DFT results

Compound & Symmetry & System & Method & Remark & Result & observed \\
\hline
non-crystalline B$_{30}$Fe$_{55}$Ta$_{15}$ & - & - & DFT-r2SCAN & a learned potential made the glass; the density missed its lab check & mean coordination by solid-angle shells 11.960; mean bond length by solid-angle shells 2.479 Å & - \\
Fd-3m ScNi2(111) on P63/mmc AuSn(0001) & - & - & r2SCAN+rVV10 & the work of separation and contact potential missed their lab checks & CPD -0.31 eV & - \\
Mn$_5$Si & Cmmm & - & r2SCAN with spin–orbit coupling & - & MCA constant 0.041 MJ/m³; magnetic anisotropy energy (MAE) 0.0041 meV per magnetic atom & - \\
Al$_{11}$Fe$_4$ & P$\bar{1}$ & - & DFT-r2SCAN & - & mean Bader charge on iron atoms -3.89 e & - \\
AgPt$_9$Rh$_2$ & P4/mmm & - & DFT-r2SCAN & - & V$_{zz}$ at the Rh nucleus -0.08 ×10²¹ V/m² & - \\
Rh$_3$Ni$_2$W & Cmmm & - & r2SCAN with spin–orbit coupling & - & MCA constant 0.29 MJ/m³; magnetic anisotropy energy (MAE) 0.070 meV per magnetic atom; magnetocrystalline anisotropy field μ₀H_A 2.8 T; magnetic hardness parameter κ 2.31; BH_max limit 13 kJ/m³ & - \\
Ag2BeSnSe4 & I-4 & Ag on Sn's site & DFT-HSE06 & further charges may be stable & acceptor ionization energy (0/-) 0.48 eV; trap depth E$_c$ − E$_t$ (0/-) 0.95 eV; trap level E$_t$ − E$_v$ (-/2-) 0.90 eV; trap depth E$_c$ − E$_t$ (-/2-) 0.53 eV & - \\
CaAu2Ga & P63/mmc & - & DFT-r2SCAN & - & Au quadrupolar coupling constant C$_Q$ (absolute value) 41.1 MHz; maximum gold nuclear quadrupole resonance (NQR) frequency 20.5 MHz & - \\
ZnIr$_2$La$_2$ & C2/c & - & DFT-r2SCAN & - & V$_{zz}$ at the Ir nucleus -35.4 ×10²¹ V/m²; electric field gradient asymmetry η at the iridium nucleus 0.91 & - \\
SnZnLa & P6$_3$/mmc & - & HSE06 with spin–orbit coupling & - & intrinsic Seebeck coefficient at 300 K with DOS scattering -5 μV/K; intrinsic Seebeck coefficient at 600 K with DOS scattering -6 μV/K & - \\
Sn$_3$HgCs$_2$S$_8$ & P2$_1$2$_1$2$_1$ & - & r2SCAN+rVV10 & - & V$_{zz}$ at the Hg nucleus 7.14 ×10²¹ V/m²; electric field gradient asymmetry η at the mercury nucleus 0.20; Hg quadrupolar coupling constant C$_Q$ (absolute value) 66.9 MHz; maximum mercury nuclear quadrupole resonance (NQR) frequency 33.6 MHz & - \\
CeNi2Sn2 & I4/mmm & - & DFT-r2SCAN & - & real part of the relative permittivity at 633 nm 0.15 & - \\
In$_4$AuPtSr$_2$ & Amm2 & - & DFT-r2SCAN & - & V$_{zz}$ at the Pt nucleus 9.44 ×10²¹ V/m²; electric field gradient asymmetry η at the platinum nucleus 0.89; V$_{zz}$ at the Au nucleus 7.35 ×10²¹ V/m²; electric field gradient asymmetry η at the gold nucleus 0.92; Au quadrupolar coupling constant C$_Q$ (absolute value) 97.3 MHz; maximum gold nuclear quadrupole resonance (NQR) frequency 55.0 MHz & - \\
Ba$_4$P$_2$O & Cmce & electrons in the conduction band & HSE06 with spin–orbit coupling & - & maximum PF/τ at 900 K 17 ×10¹⁰ W/(m K² s) & - \\
As$_{14}$Se$_{59}$Te$_{27}$ glass & - & - & r2SCAN+rVV10 & - & formation energy 0.048 eV atom⁻¹ & - \\
silver tungsten oxide (Ag$_2$WO$_4$) & Pnn2 & on the r2SCAN structure & evGW0 & - & theoretical E$_g$^dir 3.54 eV & optical gap = 3.22 eV (at an unstated temperature, on a commercial sample) \\
AgCoIO6 & C2 & - & DFT-r2SCAN & - & net magnetization 0.00 μB per atom & - \\
AuUGe & P6$_3$/mmc & - & DFT-r2SCAN & - & mean Bader charge on uranium atoms 1.65 e; mean Bader charge on gold atoms -1.14 e; mean Bader charge on germanium atoms -0.51 e & - \\
InNbO4 & C2/m & Ti on Nb's site, in the growth that favours it most & r2SCAN with HSE06 band edges & further charges may be stable & formation energy with the Fermi level at midgap 0.74 eV & - \\
barium metaantimonate (BaSb$_2$O$_6$) & P$\bar{3}$1m & Co substitutional on Sb, in the growth that favours it most & r2SCAN with HSE06 band edges & further charges may be stable & ΔE$_f$(q = +2) with the Fermi energy at the VBM 1.33 eV; ΔE$_f$(q = +1) with the Fermi energy at the VBM 0.86 eV; ΔE$_f$(q = 0) with the Fermi energy at the VBM 2.02 eV; ΔE$_f$(q = -1) with the Fermi energy at the VBM 4.42 eV; ΔE$_f$(q = -2) with the Fermi energy at the VBM 8.25 eV & - \\
ZrCrF$_6$ & I4/mmm & - & r2SCAN with spin–orbit coupling & - & Cr orbital moment for magnetization along [110] -0.011 μB & - \\
TaInBa$_4$O$_8$ & Cmmm & - & DFT-r2SCAN & - & m$_{pol}$ (holes) 6.4 mₑ & - \\
AuVTi$_2$ & Ama2 & 197Au Mössbauer resonance & DFT-r2SCAN & - & ΔE$_Q$(Au) 0.39 mm/s; V$_{zz}$ at the Au nucleus 3.41 ×10²¹ V/m²; electric field gradient asymmetry η at the gold nucleus 0.69 & - \\
Au$_3$MnTe$_4$ & P$\bar{4}$3m & - & r2SCAN+rVV10 & - & V$_{zz}$ at the Au nucleus -2.73 ×10²¹ V/m²; electric field gradient asymmetry η at the gold nucleus 0.00; Au quadrupolar coupling constant C$_Q$ (absolute value) 36.1 MHz; maximum gold nuclear quadrupole resonance (NQR) frequency 18.0 MHz & - \\
AuIrHfSc & P4mm & - & DFT-r2SCAN & - & V$_{zz}$ at the Hf nucleus 2.81 ×10²¹ V/m² & - \\
Sn3W(PO4)6 & R3 & at 300 K & DFT-r2SCAN & - & κ$_{lat}$ 1.3 W/(m K); isotopically pure κ$_{ph}$ 1.3 W/(m K); lattice thermal conductivity κ$_L$ for 100 nm grains 1.2 W/(m K); lattice component of thermal diffusivity 0.68 mm²/s; heat-capacity-weighted anharmonic phonon linewidth as a percentage of frequency 2.6 & - \\
CuPd$_5$Fe$_4$ & P4/mmm & - & r2SCAN with spin–orbit coupling & - & MCA constant 0.25 MJ/m³; magnetic anisotropy energy (MAE) 0.053 meV per magnetic atom; magnetocrystalline anisotropy field μ₀H_A 0.51 T; magnetic hardness parameter κ 0.46; BH_max limit 288 kJ/m³ & - \\
GaIrO4 & P21/c & - & DFT-r2SCAN & - & Ir quadrupolar coupling constant C$_Q$ (absolute value) 559 MHz; maximum iridium nuclear quadrupole resonance (NQR) frequency 301 MHz & - \\
Al$_8$Ir$_2$Cr & Immm & - & DFT-r2SCAN & - & Ir quadrupolar coupling constant C$_Q$ (absolute value) 318 MHz; maximum iridium nuclear quadrupole resonance (NQR) frequency 171 MHz & - \\
Tc$_2$SrO$_8$ & R$\bar{3}$ & at 300 K & DFT-r2SCAN & - & frequency ω at which the normalized cumulative κ$_L$ of 100 nm grains reaches 90% 335 1/cm & - \\
Ba3V2O8 & R-3m & Mo on V's site, in the growth that favours it most & r2SCAN with HSE06 band edges & - & ΔE$_f$(q = +1) with the Fermi energy at the VBM -3.83 eV; ΔE$_f$(q = 0) with the Fermi energy at the VBM 0.60 eV & - \\
ZnIrTi$_2$ & P4/mmm & - & DFT-r2SCAN & - & V$_{zz}$ at the Ir nucleus 16.0 ×10²¹ V/m²; electric field gradient asymmetry η at the iridium nucleus 0.00 & - \\